Pt-Cd-Ga compound Pt3Cd3Ga2 (Pmm2), under uniaxial strain of +0.8% in the [001] direction | PBE | electronic density of states near the Fermi level (within about 0.2 eV) 0.329 states/eV per atom | E_strained − E_unstrained 0.156 meV per atom | uniaxial stress (tension positive) 0.411 GPa
titanium chromium germanide TiCr2Ge6 (C222) | LDA | electronic density of states near the Fermi level (within about 0.2 eV) 0.693 states/eV per atom | spin polarization near E_F 7.93 % | maximum local spin moment 0.440 μB
PdNi3Ge4 (Pm), -3% uniaxial strain along [100] | LAK | electronic density of states near the Fermi level (within about 0.2 eV) 0.293 states/eV per atom
B5N4P (R3m) | PBE | electronic density of states near the Fermi level (within about 0.2 eV) 0.072 states/eV per atom
Na4CaCS (P-6m2) | PW91 (remark: doubtful) | electronic density of states near the Fermi level (within about 0.2 eV) 0.120 states/eV per atom
strontium hafnium niobium oxide Sr2HfNbO6 (P4/mmm), at a pressure of 9 GPa | r²SCAN+D3(BJ)-ATM | electronic density of states near the Fermi level (within about 0.2 eV) 0.210 states/eV per atom
ordered Sn0.25Ge0.75 (R3m) | PBEsol | electronic density of states near the Fermi level (within about 0.2 eV) 0.066 states/eV per atom
LiInB2C2 (P-3m1) | PBEsol | electronic density of states near the Fermi level (within about 0.2 eV) 0.198 states/eV per atom
stannite copper manganese tin sulfide (I-42m) | PBEsol | electronic density of states near the Fermi level (within about 0.2 eV) 0.154 states/eV per atom | spin polarization near E_F 21.44 % | maximum local spin moment 3.894 μB [experiment: ordered moment 4.28 μB (single crystal, for Mn, 2 K, single-crystal neutron diffraction)]
Ga (elemental gallium) (Cmce), biaxially strained by +2.4% in the (100) plane | PBE+rVV10L | electronic density of states near the Fermi level (within about 0.2 eV) 0.218 states/eV per atom | E_strained − E_unstrained 4.356 meV per atom | average in-plane stress (tensile positive) 1.626 GPa
Ba2PdO3 (Immm), +3% biaxial strain in the (001) plane | WC | electronic density of states near the Fermi level (within about 0.2 eV) 0.190 states/eV per atom
WTaGeSi3 (Cm) | rSCAN | electronic density of states near the Fermi level (within about 0.2 eV) 0.223 states/eV per atom